Formula; Symmetry; Case; measured; Theory; Remark; Calculated minimum direct energy gap [eV]
OsO4; C2/c; -; -; r²SCAN+D3; -; 3.74
V₂Ba₃O₈; R-3m; on the r2SCAN structure; optical gap 4.0 eV (rhombohedral, fundamental absorption boundary, optical absorption); CAM-B3LYP; -; 8.79
CdTbCsSe₃; Cmcm; -; band gap 2.6 eV (single crystal, (001) face); revPBE+D3; 4f levels left out; 2.22
Na2ZnGe2S6; Cc; on the r2SCAN structure; band gap 3.25 eV; r²SCANh; -; 3.45
wakefieldite (VYO₄); -; -; band gap 3.8 eV (zircon, single crystal, optical absorption and reflectance); B3LYP; -; 4.79
high-temperature monoclinic MoBi₂O₆; -; -; -; r²SCAN0; -; 4.94
beta-GeS2; P21/c; on the r2SCAN+rVV10 structure; -; r²SCAN0; -; 4.42
chalcopyrite CuAlSe2; I-42d; -; band gap 2.7 eV (chalcopyrite, 298 K); BLYP; -; 0.67
bütschliite K₂CaC₂O₆; -; -; -; r²SCAN0; -; 7.44
antifluorite Na₂O; -; -; -; PBE0; -; 4.18
vacancy-ordered double perovskite Cs2TeBr6; Fm-3m; -; -; HSE06; -; 3.05
orthorhombic BaBr2; Pnma; on the r2SCAN+rVV10 structure; -; QSGW; -; 7.67
RbPSe₆; Pca2₁; on the r2SCAN+rVV10 structure; -; r²SCAN0; -; 3.51
α-TeO₂; -; -; smallest direct gap 3.79 eV (alpha-TeO2 (paratellurite), powder, diffuse reflectance spectroscopy); revPBE+D3; -; 3.03
perovskite ScTbO₃; -; on the r2SCAN structure; ScTbO3 (Pnma): band gap 5.61 eV (film, ellipsometry); PBE0; 4f levels left out; 7.10
alpha-MgH₂; P4₂/mnm; on the r2SCAN structure; -; r²SCANh; -; 5.93
monoclinic GaTe; C2/m; on the r2SCAN+rVV10 structure; band gap 1.8 eV (layered, 0 K); r²SCANh; -; 1.81
half-Heusler PdErSb; -; -; -; revPBE; 4f levels left out; 0.63
Ca₅B₃O₉F; Cm; on the r2SCAN structure; -; PBE0; -; 6.78
delafossite InAgO₂; -; on the r2SCAN structure; smallest direct gap 3.0 eV (3-layer polytype, powder, diffuse reflectance); CAM-B3LYP; -; 5.62
orthorhombic ZnSb; Pbca; on the r2SCAN structure; -; QSGW with the vertex; -; 0.93
calcite-type MnCO₃; -; -; -; optB86b-vdW; -; 2.27
beta-SrCN2; R-3m; -; -; optB86b-vdW; -; 4.12
chalcopyrite FeCuS₂; -; on the r2SCAN structure; FeCuS2 (I-42d): smallest direct gap 0.76 eV (film, spectroscopic ellipsometry); HSE06; -; 1.71